DFT results

* cubic BP, -3% [111] uniaxial strain: HSE06 hybrid DFT calculated E_g (direct) 4.020 eV [observed: BP (F-43m): smallest direct gap 4.25 eV (film, photo- and electroreflectance)]
* TaIr2Al (P4/mmm): MACE-MPA-0 (machine-learned potential) G_VRH 124.6 GPa, E_VRH 324.3 GPa, C11 488.1 GPa, C12 161.1 GPa, C13 192.7 GPa, C33 388.8 GPa
* Ru₃Pt (P6̄m2), cell parameters taken from Ru₃Cu: GGA-PBE density of electronic states g(E) within roughly 0.2 eV on either side of the Fermi level 0.754 states/eV per atom, avg. Fermi velocity v_F 5.274 10⁵ m/s
* cubic VFeSb: GGA-PBEsol ρ 8.102 g/cc, mean nearest-neighbor separation 2.478 angstrom, unit-cell parameter a 5.722 angstrom, ⟨d⟩ from the V site to its 4 NNs 2.478 angstrom [observed: a = 5.823 Å (MgAgAs type (half-Heusler))]
* α-GeTe (R3m): HSE06@PBE calculated E_g (direct) 0.716 eV
* In (Im-3m): r2SCAN meta-GGA calculated VBM–CBM gap 0.00 eV [observed: In (I4/mmm): band gap 0 eV (a metal, no gap)]
* cubic Rb₂S: GGA-PBE electron band mass 0.34 m₀
* L21 TiCu₂In: LDA (VWN) density of electronic states g(E) within roughly 0.2 eV on either side of the Fermi level 0.482 states/eV per atom, avg. Fermi velocity v_F 4.429 10⁵ m/s